DFT results

hexagonal yttrium fluoroselenide(10-10) surface in P6_3/mmc, hexagonal, 7.0 Å thick by HISS+SOC -> computed minimum direct band gap 3.783 eV
monoclinic La2Ir2ZnPd in C2/m, monoclinic by DFT-PBEsol -> v_t (polycrystal) 1.956 km/s, θ_D from elastic constants 246.7 K
orthorhombic MoReS3Te in Pmn2_1, orthorhombic, isolated sheet, 4-layer slab by r²SCAN+D3(BJ)-ATM (remark: doubtful: the differences between the cells may be largely numerical noise or rounding) -> electronic density of states near the Fermi level (within about 0.2 eV) 0.625 states/eV per atom
monoclinic Cu2HgSnS3Se in Cm, monoclinic, iodine dopant on a selenium site, 1/4 substitution by N12 -> ΔE_sub 0.99 eV
monoclinic Sr2Pd2Ga in C2/c, monoclinic by rMS-RPBEl (remark: doubtful: it includes the strain energy of another functional's geometry) -> ΔE_f -0.63 eV atom⁻¹
monoclinic gadolinium pyrosilicate in P2_1/c, monoclinic by DFT-PBEsol -> average volume per atom 13.2 Å3/atom [lab value: Gd2Si2O7 (P-1): volume 12.29 Å³/atom (diffraction)]
tetragonal Ru4RhAl5(1 1 0) surface in P4/m, tetragonal, 9.4 Å thick by SevenNet-l3i5 (machine-learned potential) -> surface energy γ 2.48 J/m²
trigonal ZnBi2O6 in P-31m, trigonal, neutral missing oxygen atom, 27-atom host supercell, chemical potentials taken from the elemental phases by DFT-r2SCAN -> formation enthalpy 0.64 eV